## Cu9AuSn2 intermetallic in P4/mmm
DFT (r2SCAN) results
energy of formation: 0.04 eV per atom

## HgAgSI in Pmma, +2.4% biaxial strain in (001), no Poisson relaxation
DSH results
theoretical band gap: 2.73 eV

## Li5PTe in P4/mmm, using the Li5PSe cell parameters
DFT (LDA) results
elastic constant C13: 44.37 GPa
elastic constant C33: 93.95 GPa
elastic constant C44: 60.99 GPa
Poisson's ratio (Hill average): 0.228
longitudinal speed of sound in a polycrystal: 5.922 km/s
transverse speed of sound in a polycrystal: 3.514 km/s

## Ti3VC3 in Cmcm
GFN1-xTB (tight binding) results
remark: without LO-TO splitting
top optical phonon: 601 cm⁻¹

## CoNaCs2C6N6 in Fm-3m, +3.6% isotropic strain within the (001) plane
hybrid DFT (HSE06) results
theoretical band gap: 6.74 eV

## corundum-type indium oxide in R-3c
DD-RSH-CAM results
theoretical smallest direct gap: 3.588 eV
experimental value: In2O3 (Ia-3): optical gap = 3.7 eV

## Ta2VFe3 intermetallic in R-3m, 120° spin configuration
DFT (r2SCAN) results
density of states within about 0.2 eV of the Fermi level: 0.890 states/eV per atom
largest spin moment on one atom: 1.788 μB

## PdCuSn4 intermetallic in P4/mmm, under uniaxial strain of +0.75% in the [001] direction
hybrid DFT (HSE06) results
density of states within about 0.2 eV of the Fermi level: 0.331 states/eV per atom
energy relative to the unstrained cell: 0.350 meV/atom
uniaxial stress, positive in tension: 0.740 GPa

## LaYSn2Sb2O12 in P31m, +2.25% biaxial strain in the (0001) plane
TPSS results
energy relative to the unstrained cell: 11.23 meV/atom
mean in-plane stress, positive in tension: 5.767 GPa

## lead cadmium telluride Pb3CdTe4 in R-3m
r²SCAN+rVV10 results
mean electron mass: 0.14 electron masses

## tin dioxide in P1
HSE03 results
theoretical band gap: 3.71 eV
experimental value: SnO2 (rutile, P42/mnm): band gap = 3.7 eV (0 K)

## C6H6IP in P21/m, under uniaxial strain of -0.8% in the [010] direction
rVV10 results
hole mass (harmonic mean over directions): 2.649 m_e
energy relative to the unstrained cell: 0.232 meV/atom
uniaxial stress, positive in tension: -0.152 GPa

## cesium hydrosulfide in P21/m, using the CsHSe cell parameters
PBEsol+D4 results
theoretical smallest direct gap: 2.987 eV

## scandium iron aluminum germanide Sc2FeAl4Ge2 in I4/mmm
DFT (r2SCAN) results
bulk modulus: 102 GPa

## cadmium zinc oxide CdZn3O4 in R-3m, -2% isotropic strain within the (0001) plane
DFT (PBEsol) results
volume: 10.3 Å³ per atom

## calcium molybdate in I41/a, external pressure of 16 GPa
TASK results
theoretical smallest direct gap: 4.110 eV
experimental value: CaMoO4 (I41/a) at ambient pressure: band gap = 4.76 eV (single crystal, optical absorption edge)